DFT results

We ran PET-MAD-S 1.6 (machine-learned potential) on WVTi3Si3 [P6_322, No. 182] and found that its formation energy is -0.7 eV/atom. When B33 NiZr [Cmcm, No. 63] is calculated with PBEsol, the volume is 16 Å³/atom. Measurements on it find a volume of 16.65 Å³/atom (diffraction). We ran PBE+D3(BJ) on a neutral S vacancy (VS) (site 3 of 3) in ordered BiSbS1.5Te1.5 [Cm, No. 8] (30-atom cell) and found that its mean outward shift of the defect site's first shell of neighbours is -0.146 Å and its largest shift of a host atom is 0.153 Å. When the (010) surface of Ge2Sb2Te5 [Cm] (6.1 Å film) is calculated with PBE, the electron affinity is 3.8 eV. We ran PBE on Cr3GeN [P-42_1m, No. 113] and found that its volume is 11 Å³/atom. When it is measured, the volume is 11.59 Å³/atom (diffraction). We ran PBE+D3 on a S dopant on a F site (SF) in alpha-CaF2 (1 in 32) (remark: doubtful: it includes the strain energy of another functional's geometry) and found that its substitution energy is 7.0 eV. When a thin (100)-oriented layer of Ni2LaSi2 (about 8 Å thick (on the ordered crystal's own axes), with Sr for the outermost La) is calculated with PBEsol, the theoretical band gap is 0.0 eV. We ran HSE06@PBE on the (010) surface plane of Sn3Ge3SeS2Te3 [Cm, No. 8] (6.2 Å film) and found that its ionization potential is 4.7 eV. We ran HSE06@PBE on the (11-20) surface plane of ZnSiN2 [R3m, No. 160] (6.1 Å film) and found that its ionization potential is 6.6 eV. When the (100) surface of LiLaTiO4 [P4/nmm] (5.6 Å film) is calculated with PBEsol+U, the ionization potential is 4.5 eV. When the (11-20) surface plane of GeSiCSn [P3m1, No. 156] (7.4 Å film) is calculated with PBEsol, the theoretical band gap is 0.3 eV. We ran PW91 on neutral antisite Pb on the Hf sublattice (PbHf) in Pb2MoZrHf2 [C2/m, No. 12] (36-atom cell, from the pure elements) (remark: doubtful: it includes the strain energy of another functional's geometry) and found that its formation energy is 2.1 eV.